Within rMS-RPBEl, Sc4Au3In [R-3m, no. 166] (at 3 GPa) is found to have a calculated band gap of 0.00 eV.
Within DFT-PBEsol, LiNbO3-type ZnSnO3 is found to have a calculated band gap of 1.25 eV. Experiment gives it a band gap of 3.4 eV.
Within DFT (r2SCAN), Mg2ZnSe2Te [I-4m2, no. 119] is found to have a calculated band gap of 2.14 eV.
Within B1WC, PbAl2ZrO6 [P-3m1] is found to have a calculated band gap of 1.88 eV.
Within HSEsol, SrCa2Cd [P4mm, no. 99] is found to have a calculated band gap of 0.00 eV.
Within hybrid DFT (HSE06), Ca6GeO8 [Fm-3m, no. 225] (fixed Sr6GeO8 cell) is found to have a calculated band gap of 3.49 eV.
Hf3TiRh2 [P4/mmm, no. 123] was studied in WC, where its calculated band gap equals 0.00 eV.
HfSiGe2O8 [Cmm2, no. 35] was studied in DFT (r2SCAN), where its calculated band gap equals 3.11 eV.
Sc2ZnO4 [R3m, no. 160] (at 8 GPa) was studied in r²SCAN+D3(BJ), where its calculated band gap equals 3.18 eV.
Within HISS, ZrNbSiC [P-6m2] (on the lattice of ZrNbAlC) is found to have a calculated band gap of 0.00 eV.
Within DFT (r2SCAN), LiAuSi2 [P-6m2] is found to have a calculated band gap of 0.00 eV.
Y4BNS2 [P2/m, no. 10] was studied in hybrid DFT (HSE06), where its calculated band gap equals 0.00 eV.
Within HSE12, Ge7C [Amm2, no. 38] ((001) biaxial strain, ε∥ = +1.6%, ε⊥ = 0) is found to have a calculated band gap of 0.00 eV.
Within DFT-PBEsol, Ta5NbC3 [Cm, no. 8] is found to have a calculated band gap of 0.00 eV.
AuIn2 [Fm-3m, no. 225] (uniaxial strain ε = +0.75% along [110]) was studied in revTPSS, where its calculated band gap equals 0.00 eV. In experiments on unstrained AuIn2 (Fm-3m), the band gap is 0 eV (a metal, no gap).
Within DFT-PBEsol, Be2CdZn3Te6 [P3m1, no. 156] is found to have a calculated band gap of 1.31 eV.
Lu3Sc3TaO12 [R3] was studied in DFT-PBEsol, where its calculated band gap equals 0.00 eV.
Within TM, beta-CoAl ([110]–[001] shear strain: +2.4%) is found to have a calculated band gap of 0.00 eV. In experiments on unstrained CoAl (Pm-3m), the band gap is 0 eV (metallic, no gap).
Within optB88-vdW, SnBrI3 [P21, no. 4] (at 3 GPa) is found to have a calculated band gap of 0.94 eV.
Within MS-PBEl, Fe5Ga [Cmmm] (+1.6% biaxial strain in the (001) plane, other dimensions held) is found to have a calculated band gap of 0.00 eV.
Within hybrid DFT (HSE06), Ag2HgGeS2Se2 [Fmm2, no. 42] is found to have a calculated band gap of 0.83 eV.
Within hybrid DFT (HSE06), Ta8Al [I4/mmm, no. 139] (+0.5% (001) biaxial strain) is found to have a calculated band gap of 0.00 eV.
Cd2OSe [Pnma, no. 62] was studied in hybrid DFT (HSE06), where its calculated band gap equals 0.41 eV.
ZnMg3S3Se [R3m, no. 160] (+1% (11-20) biaxial strain) was studied in AM05, where its calculated band gap equals 2.10 eV.
M'-YTaO4 [P2/c, no. 13] ([010]–[100] shear strain: +4.5%) was studied in hybrid DFT (HSE06), where its calculated band gap equals 5.78 eV. Measurements on YTaO4 (P2/c) find an optical gap of 5.1 eV (at an unstated temperature, from absorption and luminescence, on a powder).
Zr3SeS5 [R3] (+1% biaxial strain in the (0001) plane) was studied in rVV10, where its calculated band gap equals 0.75 eV.
Within hybrid DFT (HSE06), MgHg2S3 [Cc, no. 9] (uniaxial strain ε = +2.4% along [010]) is found to have a calculated band gap of 1.55 eV.
K2LiScBr6 [I4/m] was studied in DFT (r2SCAN), where its calculated band gap equals 3.55 eV.
Within hybrid DFT (HSE06), Pb4SSeTe2 [Pmm2] is found to have a calculated band gap of 0.80 eV.
Within r²SCANh, Sc3InN4 [Pmmn, no. 59] is found to have a calculated band gap of 1.61 eV.
BaSrTe2 [R3m] was studied in DFT (r2SCAN), where its calculated band gap equals 2.10 eV.
TaNbTiN3 [Amm2, no. 38] was studied in hybrid DFT (HSE06), where its calculated band gap equals 0.00 eV.